Calculated properties

1. SiCO₄ (Cmmm), at 20 GPa: GW (G0W0@PBE) calculated E_g^dir 3.752 eV
2. rock salt indium monophosphide (Fm3̄m): r2SCAN average volume per atom 21 Å³ per atom [expt.: InP (F-43m): volume = 25.03 Å³/atom (diffraction)]
3. Mn₂Ni₅ intermetallic (Immm): optB88-vdW magnetic moment 1.4 μB per atom
4. Pd2Ge (P63/mmc): TPSS (remark: doubtful: it includes the strain energy of another functional's geometry) E_f -0.4 eV/atom
5. YTaO4 (I-4m2): PBE0 calculated VBM–CBM gap 4.8 eV [expt.: YTaO4 (phase not stated): optical gap = 5.0 eV (luminescence excitation spectrum)]
6. TiSiC₂ (P3m1): SevenNet-l3i5 (machine-learned potential) elastic constant C44 19.13 GPa, Voigt-Reuss-Hill Poisson ratio ν_VRH 0.368, polycrystalline longitudinal elastic wave velocity v_l 7.826 km/s, speed of sound (shear waves, polycrystal) 3.576 km/s, Debye temperature Θ_D from the average sound velocity 529.1 K
7. FeZn13 (C2/m): PBE magnetic moment 0.0 μB per atom
8. molybdenum(IV) telluride, sheet: PBEsol mean in-plane stiffness (2D Young's modulus) 87.76 N/m
9. SnWO5 (Pmm2): PET-OMat-S (machine-learned potential) (remark: doubtful: it relaxed to a cell whose proportions differ from the given one's by over 8%) lowest optical phonon frequency at Γ (imaginary shown as negative) -136.5 cm⁻¹
10. YAlBN₃ (P3m1): PET-OMat-S (machine-learned potential) average volume per atom 12 Å³ per atom
11. ScB₂Sb₃ (P6̄m2), on the lattice of AlB2Sb3: PBE+D3(BJ) calculated VBM–CBM gap 0.0 eV
12. Pt3Ni4 (Cm), spins ferromagnetic: PBE magnetic moment 0.6 μB per atom